Calculated properties

Crystal  Space group  System  Functional  Remark  Result  lab value
orthorhombic platinum monogermanide  -  -1.5% biaxial strain in the (001) plane  DFT (r2SCAN)  -  lattice constant a 5.689 Å; lattice constant b 3.662 Å; lattice constant c 6.217 Å; density 13.73 g/cm³; mean distance to the nearest neighbour 2.476 Å; shortest distance from Pt to its first shell of neighbours 2.476 Å  PtGe (Pnma): a = 5.732, b = 3.701, c = 6.088 Å (diffraction, on the paper's own axes)
PdPtNi2GeSi  P4mm, no. 99  -1.6% uniaxial strain along [110]  r2SCAN+rVV10  -  density of states within about 0.2 eV of the Fermi level 0.168 states/eV per atom; energy relative to the unstrained cell 2.654 meV/atom; uniaxial stress, positive in tension -4.194 GPa  -
SrCa2NP  P4/mmm, no. 123  -  GAM  -  volume 23.4 Å³ per atom  -
Ge2Si  P-3m1, no. 164  -1.5% biaxial strain in the (0001) plane  MS2  -  calculated smallest direct gap 1.016 eV  -
Y6NbO12  R-3, no. 148  -  DFT (PBEsol)  -  formation energy -3.41 eV per atom  -
BaPdInAl  R3m, no. 160  -  hybrid DFT (HSE06)  -  formation energy -0.60 eV per atom  -
Nb6NiGa  Pm-3, no. 200  -  DFT (PBEsol)  -  lowest optical phonon at the zone centre (negative if imaginary) 90.57 cm⁻¹  -
MgZnZrTiN4  P2/m, no. 10  -  PET-MAD-S 1.6 (machine-learned potential)  doubtful: the cell and its end members may not have kept one structure  energy of mixing from Mg2ZrTiN4 and Zn2ZrTiN4 in the P2/m structure -2.886 meV/atom  -
Cs2AcLaSe3S  Pm  -  DFT (r2SCAN)  -  volume 36.9 Å³ per atom  -
SrIn2S2Se2  Cccm  -  SG4  -  hole mass (harmonic mean over directions) 0.777 m_e  -
sodium hexafluorotantalate (NaTaF6)  P4_2/mcm, no. 132  -  DFT (r2SCAN)  -  hole mass (harmonic mean over directions) 4.545 m_e  -
Sc2SiGeO7  Cm, no. 8  -0.75% biaxial strain in the (001) plane  DFT (PBEsol)  -  volume 11.8 Å³ per atom  -
YNb2B6  P6/mmm  -  hybrid DFT (HSE06)  -  density of states within about 0.2 eV of the Fermi level 0.204 states/eV per atom  -
BaAg2SnS4  I222, no. 23  -1.2% uniaxial strain along [010]  MACE-MPA-0 (machine-learned potential)  -  energy relative to the unstrained cell 0.334 meV/atom; uniaxial stress, positive in tension -0.343 GPa  -
r-BN  R3m  -  rev-vdW-DF2  -  lowest optical phonon at the zone centre (negative if imaginary) 742.3 cm⁻¹  -
CsMg4PAs2  P4/mmm  at 3 GPa  hybrid DFT (HSE06)  -  volume 24.2 Å³ per atom  -